Task: estimate the MACE-MPA-0 (machine-learned potential) result for RuCo2Al (Fm-3m, #225) (remark: without LO-TO splitting).
Answer: ω_max(Γ) 280 cm^-1

Q: What does PET-OMat-S (machine-learned potential) give for Fe7CoPtNi5 (P4mm, #99) (remark: without LO-TO splitting)?
A: The ω_max(Γ) is 279 cm^-1.

Q: What does PBE give for TiC (Fm-3m, #225) (on the lattice of HfC) (remark: without LO-TO splitting)?
A: The ω_max(Γ) is 294 cm^-1.

Task: estimate the PBEsol result for CaTiO3 (Amm2) (remark: without LO-TO splitting).
Answer: ω_max(Γ) 636 cm^-1

Q: What does MACE-MPA-0 (machine-learned potential) give for ordered NiGe0.5Si0.5 (P21/m, #11) (remark: without LO-TO splitting)?
A: The ω_max(Γ) is 355 cm^-1.

Q: What does PBE give for ordered W0.25Mo0.75N (C2/m, #12) (remark: without LO-TO splitting)?
A: The ω_max(Γ) is 608 cm^-1.

Q: What does PBEsol give for ordered In0.5Al0.5Sb (P3m1, #156) (+1% biaxial strain in the (0001) plane) (remark: without LO-TO splitting)?
A: The ω_max(Γ) is 301 cm^-1.

As measured, ZrGeO4 (I41/a) has a highest zone-centre phonon of 802 cm⁻¹ (powder, Raman spectroscopy).
Q: What does rigid-ion Morse (force field) give for ZrGeO4 (P-421m, #113) (remark: without LO-TO splitting)?
A: The ω_max(Γ) is 990 cm^-1.

Q: What does MACE-MPA-0 (machine-learned potential) give for CsKZnSe2 (P-4m2, #115) (remark: without LO-TO splitting)?
A: The ω_max(Γ) is 141 cm^-1.

Q: What does PET-OMat-S (machine-learned potential) give for HfTi2VO8 (Cmmm, #65) (remark: without LO-TO splitting)?
A: The ω_max(Γ) is 769 cm^-1.

Q: What does Stillinger-Weber (force field) give for ordered ZnS0.5Se0.5 (P3m1, #156) (-1% biaxial strain in the (0001) plane) (remark: without LO-TO splitting)?
A: The ω_max(Γ) is 450 cm^-1.

Task: estimate the optB88-vdW result for CdCl2 (R-3m, #166) (+4.5% shear strain between [1-100] and [0001]) (remark: without LO-TO splitting).
Answer: ω_max(Γ) 226 cm^-1